Computed values

formula; symmetry; system; method; remark; result; experiment
AlIn3Sb2Bi2; Fmm2; +2% uniaxial strain along [010], other dimensions held; DFT (PBE); -; "DOS within ~0.2 eV of EF 0.326 states/eV per atom; energy difference ΔE with respect to the unstrained lattice 1.877 meV per atom; uniaxial tensile stress (negative in compression) 0.989 GPa"; -
rhombohedral ordered GaP0.8As0.2; R3m; uniaxially strained by +0.8% along [1-100]; DFT (PBEsol); -; "harmonic average of the effective mass of holes over crystal directions 0.191 m_0; energy difference ΔE with respect to the unstrained lattice 0.541 meV per atom; uniaxial tensile stress (negative in compression) 1.054 GPa"; -
cubic IrSb3; Im-3; uniaxially strained by -2.4% along [111], zero transverse strain; DFT (PBEsol); -; "energy difference ΔE with respect to the unstrained lattice 8.495 meV per atom; uniaxial tensile stress (negative in compression) -4.613 GPa"; -
cubic HgTe; F-43m; -; DFT (PBE); -; "longitudinal sound velocity vl (polycrystalline) 2.657 km/s; polycrystalline shear wave velocity 1.337 km/s; elastic-constant Debye temperature TD 134.3 K"; longitudinal speed of sound = 2.76 km/s (298 K), Debye temperature = 141.5 K
cubic ZrNbF6; Fm-3m; under biaxial strain of +1% in the (111) plane; DFT-LDA; -; average volume per atom 17 Å^3/atom; -
greenockite (CdS); -; -; DFT (PBEsol); -; "harmonic average of the effective mass of holes over crystal directions 0.306 m_0; G_VRH 16.74 GPa; isotropic Young's modulus in the Voigt–Reuss–Hill (VRH) scheme 46.07 GPa; stiffness matrix element C11 85.82 GPa; stiffness matrix element C12 53.49 GPa"; hole mass = 0.8 m_e (wurtzite), shear modulus = 15 GPa (hexagonal, polycrystal, 293 K), Young's modulus = 42 GPa (hexagonal, polycrystal, 293 K), C11 = 90.7 GPa, C12 = 52.12 GPa (quoted from Bolef et al.)
antiperovskite Sc3InN; -; -; DFT (PBE); -; average volume per atom 18 Å^3/atom; volume = 17.60 Å³/atom (diffraction)
rhombohedral ZnSiN2; R3m; -; DFT (PBEsol); -; "lattice parameter along the a axis 3.058 angstrom; lattice parameter c 15.49 angstrom; D_calc 4.822 g/cc; average distance from each atom to its closest neighbor 1.779 angstrom"; -
W3NbS8; P-6m2; -; PBE+D3(BJ); -; heat of formation -1.0 eV atom⁻¹; -
cubic MgSc4P4O; P-43m; -; MACE-MPA-0 (machine-learned potential); without LO-TO splitting; highest Γ-point phonon frequency 504 1/cm; -
orthorhombic MnS; Cmc21; -; DFT (PBEsol); -; average volume per atom 19 Å^3/atom; MnS (F-43m): volume = 21.95 Å³/atom (diffraction)
Zn2SnO4; Pbam; -; DFT (PBEsol); -; electron band mass 0.17 m_0; Zn2SnO4 (Fd-3m): electron mass = 0.23 m_e
orthorhombic Ti2N2O; Cmc21; uniaxially strained by -4.5% along [100]; PET-OMat-S (machine-learned potential); -; "energy difference ΔE with respect to the unstrained lattice 9.978 meV per atom; uniaxial tensile stress (negative in compression) -3.916 GPa"; -
α-Sn; Fd-3m; +1% biaxial strain in the (111) plane; MACE-MPA-0 (machine-learned potential); -; "energy difference ΔE with respect to the unstrained lattice 1.080 meV per atom; mean in-plane stress σ∥ (positive = tensile) 0.474 GPa"; -
In3GaSe4; P3m1; -2% biaxial strain in the (0001) plane; PBE+D3(BJ); -; theoretical energy gap 0.7 eV; -
cubic YAg4In; F-43m; -; vdW-DF; doubtful; DOS within ~0.2 eV of EF 0.074 states/eV per atom; -